1. Ba2YAlO5 [P21/m]: DFT (r2SCAN) net magnetic moment μ 0.00 μB per atom
2. LiV2O5 [Cmc21]: r2SCAN+U D_calc 3.14 g/cm^3, decomposition energy (negative if stable) 49 meV atom⁻¹
3. LiBAs [P-3m1]: DFT (r2SCAN) B0 45 GPa
4. YMnC2 [Cmcm]: DFT (r2SCAN) imaginary part of the interband dielectric function averaged over 800–2500 nm 20.1, average 700–1350 nm optical absorption per particle volume for a small spherical nanoparticle in water 5.7 μm² per μm³, average 400–700 nm optical absorption per particle volume for a small spherical nanoparticle in water 14.1 μm² per μm³
5. Ba2MoO4 [Immm]: r2SCAN+U B0 122 GPa
6. LiGe [I41/amd]: DFT (r2SCAN) average volume per atom 15.8 Å³/atom [measured: LiGe (I41/a): volume 17.23 Å³/atom (293 K, diffraction)]
7. Ga4As2S3 [Cmc21], wavelength: 266, thickness: 1200, diameter: 40, bias: 3, gap: HSE06, bands: semilocal: a photodiode's simulation (drift-diffusion, with HSE06's gap and AMSET on r2SCAN's bands) photodiode f_3dB 21.99 GHz, quantum efficiency η at λ = 266 nm 100 %, η × f_3dB 21.99 GHz, saturation current density J_sat 2068.7 A/cm²
8. Na3Cu3SeS2 [Cmcm]: an independent-particle absorption spectrum (r2SCAN+rVV10, shifted to HSE06's gap) calculated absorption onset relative to the band gap 0.01 eV, double refraction for 589 nm light 0.513, 589 nm refractive index 2.58